rocksalt yttrium nitride was studied in PBE, where its Poisson's ratio (Hill average) equals 0.197, its longitudinal speed of sound in a polycrystal equals 7.436 km/s, its transverse speed of sound in a polycrystal equals 4.568 km/s and its elastic Debye temperature equals 612.0 K.
Within WC, ordered Na₀.₅Li₀.₅NbO₃ (R3) is found to have an electron effective mass of 1.46 m_e.
A nanosheet of ordered BiBr₁.₅I₁.₅ was studied in r²SCAN (remark: doubtful), where its ionization potential equals 7.05 eV.
PtCoSi2 (Pmn21) was studied in AM05, where its density of states within about 0.2 eV of the Fermi level equals 0.232 states/eV per atom.
cesium tin(IV) iodide double perovskite was studied in MACE-MPA-0 (machine-learned potential), where its volume equals 48.2 Å³/atom. Measurements on it find a volume of 43.67 Å³/atom (293 K, diffraction).
Within GW (G0W0@PBE), Y₂SSe₂ (P-6m2) is found to have a theoretical smallest direct gap of 2.852 eV.
Within PET-MAD-S 1.6 (machine-learned potential), AuScGa₂ (Fm-3m) is found to have a lowest optical phonon at the zone centre (negative if imaginary) of 95.96 cm⁻¹.
Within PBEsol, scheelite thorium germanate (-1.5% biaxial strain in the (001) plane) is found to have a static dielectric constant of 20.2.
Within PBEsol+SOC, rocksalt titanium nitride is found to have a density of states within about 0.2 eV of the Fermi level of 0.416 states/eV per atom and a mean Fermi velocity of 7.133 10⁵ m/s.
Within RPBE, K2TaNbO6 (R3m) (+4.5% biaxial strain in the (0001) plane) is found to have a theoretical band gap of 2.67 eV. When unstrained KTa0.5Nb0.5O3 (alloy) is measured, the band gap is 3.6 eV.
Ga3Sn (Cm) was studied in PBE, where its density of states within about 0.2 eV of the Fermi level equals 0.270 states/eV per atom.
Within PBE, ordered Ge₀.₁Si₀.₉ (I-4m2) (-1.6% uniaxial strain along [100]) is found to have a hole mass (harmonic mean over directions) of 0.209 m_e.
Within PBEsol, ordered Sc₀.₈₇₅Al₀.₁₂₅N (C2/m) (+1.5% uniaxial strain along [010]) is found to have a longest distance from N to its first shell of neighbours of 2.277 Å and a mean transverse strain of -0.285 %.
ordered Ge₀.₅Si₀.₅O₂ (Fmmm) was studied in PBE0@PBE, where its theoretical band gap equals 6.56 eV.
Within PET-OMat-S (machine-learned potential), Au4CoIn2Sn (Pmm2) is found to have a volume of 20.4 Å³/atom.
body-centered cubic potassium (at 3 GPa) was studied in PET-MAD-S 1.6 (machine-learned potential), where its volume equals 49.5 Å³/atom. Experiment gives K (Im-3m) at ambient pressure a volume of 72.23 Å³/atom (78 K, diffraction).